| Crystal | Space group | System | Functional | Remark | Result | observed |
|---|---|---|---|---|---|---|
| SnSi2O6 | C2/c | - | HSE06 | - | total magnetic moment per atom 0.00 μB per atom | - |
| hexagonal VRu2Os3 intermetallic | P-62m, No. 189 | - | r2SCAN | - | average formation energy E_f for a vacancy set 2.79 eV | - |
| tetragonal potassium strontium chromium phosphide KSr2Cr4P4 | P4mm, No. 99 | - | r²SCAN+rVV10 | - | cell volume per atom 22.5 A^3/atom | - |
| (NH4)3MgZn4In2F15 | C2 | - | derived from HSE06, and from the study of self-trapping (r²SCAN, with the carrier's self-interaction removed), with any spin-orbit correction | - | calculated energy gap, corrected for any spin-orbit coupling, minus the depth of the self-trapped hole (STH) state measured from the VBM 1.76 eV | - |
| monoclinic ordered Sb2Se1.5S1.5 | P2_1/m, No. 11 | - | HSE06 | - | calculated E_g (direct) 1.64 eV; calculated band gap with SOC 1.48 eV | Sb2Se1.5S1.5 (alloy, Pnma): band gap 1.33 eV (nanostructure, optical absorption) |
| Ni8Cu3In4Sn4 | Amm2 | - | r2SCAN | - | cell volume per atom 15.7 A^3/atom | - |
| monoclinic aluminum monotelluride (AlTe) | C2/m, No. 12 | - | evGW0 | - | calculated band gap 2.69 eV | - |
| tetragonal lanthanum manganese rhodium phosphide La2Mn3RhP4 | P-4m2, No. 115 | - | r2SCAN | the magnetic order is undecided | maximum atomic magnetic moment μ_max 3.52 μB; volume magnetization μ_0M 0.24 T; modulus of the electron spin polarization P(E_F) 29 % | - |
| Y3IrO6 | R-3 | - | HSE06 | - | calculated band gap 3.67 eV | - |
| tetragonal MgSbF5 | P4/n, No. 85 | - | r2SCAN | - | calculated density 3.61 g/cm³; energy relative to the most stable decomposition products 117 meV atom⁻¹; energy of cohesion 4.18 eV per atom | - |
| trigonal GdBi6InGe4Te15 | P3, No. 143 | (0001) facet | r²SCAN+rVV10 | - | surface energy 0.15 J/m2 | - |
| trigonal KBa4C12H8 | P3m1, No. 156 | - | r²SCAN+rVV10 | - | weighted surface energy of the Wulff shape 0.35 J/m2; percentage area of the main crystallographic form in the equilibrium habit 85 %; particle flatness (Wulff model) 11.20; elongation of the Wulff shape 1; Wadell sphericity of the Wulff polyhedron 0.41 | - |